Calculated properties

crystal, symmetry, case, functional, remark, result, experimental value
monoclinic HfSn3S7Se, Pm, "Al_{Sn} defect (site 3 of 3), 1 out of 6", PBE+D3(BJ), -, lattice constant a 6.351 Å; lattice constant b 3.605 Å; lattice constant c 11.57 Å; mean distance from the doped site to its 6 nearest neighbours 2.482 Å; change in volume per atom -3.159 %, -
trigonal ordered CdSe0.5Te0.5 (11-20), P3m1, 8.8 Å thick film, PET-OMAD-S+D3(BJ) (machine-learned potential), -, surface energy 0.4 J/m², -
tetragonal KCu4S3, P4/mmm, "Br_{S} defect (8-fold site), 1 out of 12", GGA-PBEsol, -, substitution energy 0.2 eV, -
wolframite-type NiWO4 (0 0 1), -, 9.9 Å thick film, GGA-PBE, -, largest spin moment on one atom 1.556 μB, -
rhombohedral MgNiO2, R-3m, -, GGA-PBE, -, calculated widest gap near the Fermi level 1.205 eV; calculated gap between filled and empty levels 1.205 eV, -
CuSn4, Ccce, -, MACE-MPA-0 (machine-learned potential), without LO-TO splitting, highest zone-center phonon 136 cm⁻¹, -
tetragonal Mn2AgAl, P4/mmm, "Cu_{Mn} defect, x_Cu = 25%", DFT-LDA, not the ground state, density of states within about 0.4 eV of the Fermi level 0.808 states/eV per atom; spin polarisation near the Fermi level -38.38 %; net spin moment of the cell 7.941 μB; largest spin moment on one atom 2.789 μB, -
orthorhombic ZnCl2, Pna21, -, GGA-PBEsol, -, calculated band gap 4.0 eV, -
SnSe2, Fd-3m, "(001) surface, 8.3 Å film", PBEsol+D3(BJ), -, electron affinity 5.2 eV, SnSe2 (P-3m1): electron affinity = 5.18 eV (n-type)
In2AlP3, I-4m2, -, GGA-PBEsol, -, volume 24 Å³ per atom, -
MgMnO3 ilmenite, -, -, HSE, -, calculated widest gap near the Fermi level 4.104 eV; calculated gap between filled and empty levels 4.104 eV; largest spin moment on one atom 2.929 μB, "ordered moment = 2.527 μB (for Mn, 3 K, powder neutron diffraction)"
WC-type NbN, -, "neutral H_{i} defect, 36-atom simulation cell, -0.8% equibiaxial strain parallel to (0001)", r²SCAN, -, density of states within about 0.4 eV of the Fermi level 0.075 states/eV per atom, -
rhombohedral ordered Cd0.5Hg0.5Se0.5Te0.5 (11-20), R3m, 4.5 Å thick film, rev-vdW-DF2, -, ionization energy 5.4 eV, -
InGa2Al3Te6, -, "Cd substituting for Ga in a sheet, 1 in 6", GGA-PBE, doubtful, net spin moment of the cell 0.996 μB, -
rhombohedral ordered MoSe1.75S0.25, R3m, "freestanding sheet, 2-layer-thick film", PBE+D3(BJ), -, calculated band gap 1.1 eV, -
α-SnSe, Pnma, "freestanding sheet, 2-layer-thick film", HSE06@PBE, -, calculated smallest direct gap 1.454 eV, "bulk SnSe (orthorhombic (GeS-type, Pnma)): smallest direct gap = 1.07 eV (single crystal, 20 K, photoreflectance)"